First-principles data

vdW-DF-C09 gives beta-Si₃N₄ (starting from the P63/m structure) an atomic volume of 10.6 Å^3/atom. Measurements on it find a volume of 10.39 Å³/atom (200 K, diffraction). CHGNet 0.3.0 (machine-learned potential) gives CaHf2W2S6 [P4/mmm] (at 10 GPa) an atomic volume of 17.4 Å^3/atom. PBE gives AlGa₄NSb₄ [Cm] an atomic volume of 25.5 Å^3/atom. PET-OMAD-S (machine-learned potential) predicts that Hf₃BC₂ [I4/mmm] (P = 8 GPa) has an atomic volume of 12.3 Å^3/atom.